Simulation summary

Formula & Space group & Case & expt. & Functional & Result \\
\hline
Ti₃Ga₄ & Immm, orthorhombic & under uniaxial strain of +2% in the [100] direction & - & DFT-r2SCAN & unit-cell edge length a 3.132 Å; lattice constant b 4.041 Å; cell parameter along the c axis 17.56 Å; ρ_calc 6.312 g/cm³; mean distance to the closest neighbouring atom 2.551 Å; minimum distance from Ga to its nearest neighbors 2.399 Å \\
ordered Pb₃Sn₂Se₂Te₀.₅S₂.₅ & Pm, monoclinic & - & - & DFT-r2SCAN & unit-cell edge length a 7.525 Å; lattice constant b 4.268 Å; cell parameter along the c axis 17.72 Å; ρ_calc 6.838 g/cm³; mean distance to the closest neighbouring atom 2.869 Å; β (conventional cell) 97.65 deg \\
HT-TiPtGe & Pnma, orthorhombic & (001) biaxial strain, ε = -0.75% & TiPtGe (Pnma): a = 6.371, b = 3.857, c = 7.537 Å (quoted from experiment, on the paper's own axes) & DFT-r2SCAN & unit-cell edge length a 6.360 Å; lattice constant b 3.853 Å; cell parameter along the c axis 7.567 Å; ρ_calc 11.30 g/cm³; mean distance to the closest neighbouring atom 2.515 Å; minimum distance from Pt to its nearest neighbors 2.446 Å \\
ordered CdS₀.₂₅Se₀.₅Te₀.₂₅ & P4̄m2, tetragonal & - & - & DFT-HSE06 & unit-cell edge length a 4.386 Å; cell parameter along the c axis 12.29 Å; ρ_calc 5.387 g/cm³; mean distance to the closest neighbouring atom 2.653 Å; minimum distance from Cd to its nearest neighbors 2.583 Å; first-shell Cd bond distance (max.) 2.803 Å \\
Rh₃Ir₅ & I4̄m2, tetragonal & - & - & DFT-PBEsol & unit-cell edge length a 3.812 Å; cell parameter along the c axis 15.25 Å; ρ_calc 19.03 g/cm³; mean distance to the closest neighbouring atom 2.681 Å \\
PdNb₂S₆ & C2/m, monoclinic & at 2 GPa & - & r2SCAN+D3(BJ) & unit-cell edge length a 11.44 Å; lattice constant b 3.254 Å; cell parameter along the c axis 9.782 Å; ρ_calc 4.851 g/cm³; mean distance to the closest neighbouring atom 2.391 Å; minimum distance from S to its nearest neighbors 2.319 Å \\
Sc₃Ga₂Al₂N₇ & R3m, rhombohedral & - & - & DFT-HSE06 & unit-cell edge length a 3.039 Å; cell parameter along the c axis 51.74 Å; ρ_calc 5.131 g/cm³; mean distance to the closest neighbouring atom 2.127 Å \\
NbRh5 & Cmmm & - & - & DFT-r2SCAN & unit-cell edge length a 3.853 Å; lattice constant b 11.52 Å; cell parameter along the c axis 3.866 Å; ρ_calc 11.76 g/cm³; mean distance to the closest neighbouring atom 2.691 Å; minimum distance from Nb to its nearest neighbors 2.688 Å \\
PdAu & R3̄m, rhombohedral & - & - & DFT-r2SCAN & unit-cell edge length a 2.855 Å; cell parameter along the c axis 13.80 Å; ρ_calc 15.51 g/cm³; mean distance to the closest neighbouring atom 2.830 Å; minimum distance from Au to its nearest neighbors 2.830 Å; first-shell Au bond distance (max.) 2.855 Å \\
ordered Sc₀.₂Al₀.₄Ga₀.₄N & I4̄m2, tetragonal & (001) biaxial strain, ε = +1% & - & DFT-HSE06 & unit-cell edge length a 3.224 Å; cell parameter along the c axis 22.41 Å; ρ_calc 4.399 g/cm³; mean distance to the closest neighbouring atom 1.943 Å; minimum distance from Sc to its nearest neighbors 2.072 Å; first-shell Sc bond distance (max.) 2.072 Å \\
NbF₄ & I4/mmm, tetragonal & (001) biaxial strain, ε = +2% & unstrained NbF4 (I4/mmm): density = 4.13 g/cm³ (powder, calculated from measured cell, X-ray diffraction); unstrained NbF4 (SnF4 type, I4/mmm): a = 4.081 Å & r2SCAN+D3(BJ) & unit-cell edge length a 4.156 Å; cell parameter along the c axis 7.898 Å; ρ_calc 4.112 g/cm³; mean distance to the closest neighbouring atom 1.953 Å; minimum distance from Nb to its nearest neighbors 1.869 Å; first-shell Nb bond distance (max.) 2.078 Å \\
Cs2NiRhS4 & P2/c & -3% uniaxial strain along [010] & - & DFT-r2SCAN & unit-cell edge length a 7.770 Å; lattice constant b 7.222 Å; cell parameter along the c axis 6.455 Å; ρ_calc 5.262 g/cm³; mean distance to the closest neighbouring atom 2.629 Å; minimum distance from Cs to its nearest neighbors 3.326 Å \\